Computed values

PBE+D3(BJ) gives MgTe (Fm-3m) (+1% uniaxial strain along [111]) a cell volume per atom of 25.5 Å³ per atom. In experiments on unstrained MgTe (P63mc), the volume is 33.00 Å³/atom (diffraction). GFN1-xTB (tight binding) predicts that Pb2SeTe (P2/m, no. 10) (P2/m order) has a cell volume per atom of 28.0 Å³ per atom. rev-vdW-DF2 gives HfNb2VC4 (R3m) (-1% biaxial strain in the (0001) plane) a cell volume per atom of 10.8 Å³ per atom. GFN1-xTB (tight binding) predicts that GaAlP2 (P3m1) has a cell volume per atom of 21.9 Å³ per atom.